{"compound": "NbTa", "space_group": "Pm-3m", "method": "PET-OMat-S (machine-learned potential)", "ΔHf [eV atom⁻¹]": 0.00}
{"compound": "In2PBr", "space_group": "R3m", "method": "PBE+D3(BJ)", "ΔHf [eV atom⁻¹]": -0.23}
{"compound": "MnFeOS", "space_group": "R3m", "method": "GGA-PBEsol", "remark": "doubtful", "ΔHf [eV atom⁻¹]": -0.61}
{"compound": "monoclinic WO3", "space_group": "P2_1/c", "method": "LAK", "remark": "doubtful: it includes the strain energy of another functional's geometry", "ΔHf [eV atom⁻¹]": -2.40, "experimental value": "formation enthalpy -201.45 kcal/mol (298 K, yellow form)"}
{"compound": "MnFeCoNi5", "space_group": "Pmm2", "method": "r²SCAN", "remark": "doubtful: it includes the strain energy of another functional's geometry", "ΔHf [eV atom⁻¹]": -0.15}
{"compound": "rock-salt TiN", "space_group": "Fm-3m", "method": "GGA-PBE", "ΔHf [eV atom⁻¹]": -1.74, "experimental value": "formation enthalpy -337.9 kJ/mol (B1, 298.15 K)"}
{"compound": "beta-NiZn", "space_group": "Pm-3m", "method": "GGA-PBEsol", "remark": "doubtful: it includes the strain energy of another functional's geometry", "ΔHf [eV atom⁻¹]": -0.25}
{"compound": "ScInYN3", "space_group": "C2/m", "method": "GGA-PBE", "remark": "doubtful: it includes the strain energy of another functional's geometry", "ΔHf [eV atom⁻¹]": -1.04}
{"compound": "lime (CaO)", "method": "GGA-PBE", "ΔHf [eV atom⁻¹]": -3.17, "experimental value": "formation enthalpy -635 kJ/mol (298 K, Kubaschewski thermochemical tables)"}
{"compound": "KMnP3O9", "space_group": "P-6c2", "method": "PBE+U", "ΔHf [eV atom⁻¹]": -2.65}
{"compound": "LaPt3B", "space_group": "P6/mmm", "method": "PET-OMat-S (machine-learned potential)", "ΔHf [eV atom⁻¹]": -0.75}
{"compound": "AlB2-type ScB2", "space_group": "P6/mmm", "method": "GGA-PBEsol", "ΔHf [eV atom⁻¹]": -0.89, "experimental value": "formation enthalpy -307 kJ/mol (298 K, solute-solvent drop calorimetry)"}